DFT results

| compound | space group | case | theory | remark | net moment [μB/atom] | expt. |
|---|---|---|---|---|---|---|
| Nb2Fe3Al | P4/mmm | - | MGGAC | - | 0.16 | - |
| Co2Pt7 | P-31m | at the lattice parameters of Rh2Pt7 | MS-PBEl | - | 0.64 | - |
| CoCu3Al | I4mm | - | DFT (PBEsol) | - | 0.26 | - |
| Ba2FeO5 | I4mm | spins 120° spiral | DFT (PBEsol) | - | 0.00 | - |
| TaMoCo3Al3 | Pmm2 | - | hybrid DFT (HSE06) | - | 0.57 | - |
| Cr3IrN | Pm-3m | - | r²SCAN-L | - | 0.27 | - |
| CoPt2Pd2 | I4/mmm | under 15 GPa pressure | PBEsol+SOC | - | 0.53 | - |
| FeCSi | C2/m | alternating spin-up and spin-down (010) planes | hybrid DFT (HSE06) | - | 0.00 | - |
| Ti3Si | Fm-3m | - | AM05+SOC | - | 0.33 | - |
| Co4PdFe | Cm | - | DFT (r2SCAN) | - | 1.74 | - |
| FeTeCl7 | P1 | - | rev-vdW-DF2 | - | 0.56 | - |
| Ni7Si | P-6m2 | - | hybrid DFT (HSE06) | - | 0.65 | - |
| CoPtNi5 | R3m | - | DFT (r2SCAN) | - | 0.85 | - |
| Fe7Ga3 | C2/m | - | r²SCAN+rVV10 | - | 1.72 | - |
| EuCo4Sb3 | P4/mmm | - | hybrid DFT (HSE06) | - | 1.60 | - |
| Hf4MnFe3 | P4/mmm | - | revTPSS | - | 0.04 | - |
| MnCo2Pt5 | Cmmm | - | DFT (PBEsol) | - | 1.04 | - |
| CrRhPd6 | P4/mmm | ε_biax = -2% in the (110) plane | DFT (r2SCAN) | doubtful | 0.00 | - |
| Ru4Ag2CuNi5 | Cm | ordered Cm structure with 44% unlike-atom pairs | hybrid DFT (HSE06) | - | 1.05 | - |
| Hf2FeCoNi2GaAl | Pmm2 | at the lattice parameters of Ti2FeCoNi2GaAl | DFT (PBEsol) | - | 0.01 | - |
| Cd4MnS4Se | I-4 | alternating spin-up and spin-down (001) planes | hybrid DFT (HSE06) | - | 0.00 | - |
| Cu2YMnSe4 | I-42m | - | DFT (PBEsol) | - | 0.50 | - |
| Ni3Fe | I4/mmm | - | DFT (PBEsol) | - | 1.13 | Ni3Fe (Pm-3m): saturation moment per atom = 1.183 μB (magnetic induction) |
| Cs2MoI3Br3 | P-3m1 | ε_biax = +1% in the (0001) plane | DFT (r2SCAN) | - | 0.22 | - |